According to HSE06, Li₂BaSiSe₄ (space group No. 121) has a calculated E_gap of 2.81 eV. Experimentally, it has a band gap of 2.47 eV (tetragonal).
At the HSEsol level, Cs2TiCl6 (space group Fm-3m) shows a net spin moment of 0.00 Bohr magnetons per atom.
At the HSE06 level, BaSrPb (space group No. 62) shows a calculated E_gap of 0.46 eV.
According to r2SCAN, α-niobium subcarbide (space group No. 62) has an atomic volume of 14.1 Å3/atom.
At the r²SCAN+rVV10 level, MgZr2N (space group Cmcm) shows a heat of formation of -1.01 eV atom⁻¹.
At the HSE06 level, LiGeBO₃ (space group No. 2) shows an atomic volume of 12.7 Å3/atom.
According to r2SCAN, WC-type vanadium mononitride has a decomposition energy (negative if stable) of -188 meV/atom and a DOS at the Fermi level of 0.10 per eV per atom.
At the G₀W₀@r²SCAN, before the exciton level, rock-salt calcia shows a calculated fundamental gap from G0W0 without electron–hole interaction of 6.45 eV.
According to HSE06, Li4ScMgBi3 (space group C2221) has a calculated E_gap of 1.56 eV.
At the r²SCAN+rVV10 level, CsAgF₃ (space group No. 140) shows a heat of formation of -2.13 eV atom⁻¹.
According to r2SCAN, Sc₃Pt₃Al₂Si (space group No. 189) has an atomic volume of 16.9 Å3/atom.
At the r²SCAN+rVV10 level, Li3AgGe (space group R-3m) shows a net spin moment of 0.00 Bohr magnetons per atom.
At the HSE06 level, lithium tetrafluoroberyllate (Li₂BeF₄) (space group No. 227) shows an atomic volume of 8.3 Å3/atom. Measurements on Li2BeF4 (R-3) find a volume of 10.82 Å³/atom (diffraction).
At the r²SCAN+rVV10 level, KNbI₃Br₃ (space group No. 160) shows an atomic volume of 40.1 Å3/atom.
According to r²SCAN+rVV10, TlAu₂I₃ (space group No. 12) has a heat of formation of -0.19 eV atom⁻¹.
According to r²SCAN+U, Ca₅Mn₄O₁₀ (space group No. 12) has a largest atomic magnetic moment of 4.15 μB, a μ0M of 0.00 T and a min(E_non-FM) − EFM of -14.2 meV per magnetic atom.
At the HSE06 level, Ca2Os2O7 (space group Fd-3m) shows a calculated E_gap of 1.71 eV. Experimentally, Ca2Os2O7 (Imma) has an optical gap of 0.24 eV (roughly, a direct gap, at 20 K, by linear extrapolation of optical conductivity, on a polycrystal).
At the r2SCAN level, SrZnAsF (space group P4/nmm) shows a heat of formation of -2.12 eV atom⁻¹.
According to r²SCAN+rVV10, tetrapotassium decachloro-μ-oxodiruthenate (K₄Ru₂OCl₁₀) (space group No. 139) has an atomic volume of 24.6 Å3/atom.
At the PBE level, Na₃Mn₂Sb₂As₂ (space group No. 99) shows a mass per unit volume of 4.27 g cm⁻³, a decomposition energy (negative if stable) of 94 meV/atom, an E_coh per atom of 2.74 eV atom⁻¹ and a DOS at the Fermi level of 0.33 per eV per atom.
According to r2SCAN, ordered LaAs₀.₂₅P₀.₇₅ (space group No. 166) has a mass per unit volume of 5.28 g cm⁻³, a decomposition energy (negative if stable) of 1 meV/atom and an E_coh per atom of 5.42 eV atom⁻¹.
At the r²SCAN+rVV10 level, EuBeSiO4 (space group P63) shows a mass per unit volume of 5.07 g cm⁻³, a decomposition energy (negative if stable) of 12 meV/atom and an E_coh per atom of 6.40 eV atom⁻¹.
At the r²SCAN+U level, Al2VO4(PO4) (space group P3121) shows an incompressibility of 21 GPa.
At the PBE level, MgF2 (space group P-4m2) shows an atomic volume of 34.0 Å3/atom. In experiments on MgF2 (P42/mnm), the volume is 10.87 Å³/atom (diffraction).
At the r2SCAN level, Zn3H2Cl4 (space group C222) shows a net spin moment of 0.00 Bohr magnetons per atom.
At the r²SCAN+rVV10 level, manganese(II) tungstate (MnWO₄) (space group No. 13) shows an atomic volume of 11.3 Å3/atom. In experiments on MnWO4 (P2/c), the volume is 11.50 Å³/atom (diffraction).
According to vdW-DF-cx, thallium tantalum selenide (Tl₃TaSe₄) (space group No. 217) has a mass per unit volume of 7.69 g cm⁻³ and a decomposition energy (negative if stable) of -20 meV/atom.
According to r2SCAN, RbSbSiO5 (space group Immm) has a mass per unit volume of 4.37 g cm⁻³, a decomposition energy (negative if stable) of 113 meV/atom and an E_coh per atom of 4.95 eV atom⁻¹.
At the r2SCAN level, BaMgGe (space group No. 129) shows a modulus of rigidity of 24.8 GPa and a modulus of elasticity in tension of 60 GPa.
At the r2SCAN level, ZnCrMoS₄ (space group No. 44) shows a largest atomic magnetic moment of 2.77 μB, a μ0M of 0.00 T and a min(E_non-FM) − EFM of -106 meV per magnetic atom.
At the BEEF-vdW against the same mixture level, LiScZr2O6 (space group Pmn21) (compare: mixture) shows a BEEF-vdW energy relative to the mixture of competing phases of 12 meV/atom.
According to PBE, Hf₄TiN₄Cl (space group No. 164) (spin-restricted) has a mass per unit volume of 10.34 g cm⁻³, an E_coh per atom of 6.93 eV atom⁻¹ and a DOS at the Fermi level of 0.40 per eV per atom.